Computed values

crystal, symmetry, case, expt., functional, remark, result
rhombohedral WMoSi3C5, R3m, -, -, MACE-MPA-0 (machine-learned potential), -, lowest zone-center optical phonon frequency (negative if imaginary) 64.04 cm⁻¹
rhombohedral KLuS2 (potassium lutetium sulfide), R-3m, -, -, r²SCAN, -, me* 0.52 m_0
tetragonal LiLuO2, I41/amd, biaxially strained by +1.5% in the (110) plane, -, GGA-PBEsol, -, me* 0.42 m_0
trigonal ScTlSe2O8, P-3m1, with the lattice vectors of ScTlS2O8, -, rSCAN, -, calculated Eg 4.61 eV
monoclinic FeSbTe, P21/c, +0.75% axial strain in the [100] direction, -, PBEsol+DMFT, -, maximum PM-phase persistent d-shell moment 0.073 μB; highest instantaneous on-site magnetic moment of the d electrons 1.653 μB
rhombohedral Na5InF8, R-3m, -, -, r²SCAN, -, cell length a 6.539 Å; length of lattice vector c 16.51 Å; density ρ 3.110 g/cc; average nearest-neighbor distance 2.130 Å
monoclinic NiCu, C2, -, -, GGA-PBEsol, -, mean atomic volume 10.8 Å3/atom
hexagonal Ni6Ge2Si, P-62m, -, -, HSE, doubtful: it includes the strain energy of another functional's geometry, formation energy from the elements -0.44 eV atom⁻¹
orthorhombic In2GeS, Pmn21, -, -, PET-OMat-S+D3(BJ) (machine-learned potential), -, mean atomic volume 28.0 Å3/atom
tetragonal TaNbCo3Al3, P4mm, -, -, HSE, -, electronic density of states near the Fermi level (within about 0.2 eV) 0.410 states/eV per atom
orthorhombic Pb4Ge3Sn, Cmm2, biaxially strained by +2% in the (100) plane, -, HSE, -, calculated Eg 0.00 eV
trigonal TaNb6WC4, P3m1, "+1% equibiaxial strain in (0001), other strain components zero", -, HSE, -, electronic density of states near the Fermi level (within about 0.4 eV) 0.291 states/eV per atom; strain energy per atom 5.358 meV atom⁻¹; average of the two in-plane principal stresses (tension taken as positive) 6.122 GPa
orthorhombic Nb5Bi, Cmmm, -, -, GGA-PBEsol, -, mean atomic volume 18.4 Å3/atom
tetragonal CaSbS2F, P4/nmm, -, -, PET-MAD-S 1.6+D3(BJ) (machine-learned potential), -, formation energy from the elements -2.00 eV atom⁻¹
delafossite ScCuO2, R-3m, +1.5% biaxial strain in the (11-20) plane, unstrained ScCuO2 (R-3m): volume 12.75 Å³/atom (diffraction), PET-MAD-S 1.6 (machine-learned potential), -, mean atomic volume 12.9 Å3/atom
rhombohedral AgAu3Al4O8, R-3m, -, -, SevenNet-0 (machine-learned potential), -, mean atomic volume 11.5 Å3/atom